Simulation summary

Crystal & Symmetry & System & observed & Functional & Theoretical energy band gap [eV] \\
\hline
CuSe2Cl & P21/c & freestanding sheet, 1 layer & bulk CuSe2Cl (P21/c): band gap = 1.45 eV & HISS+SOC & 2.15 \\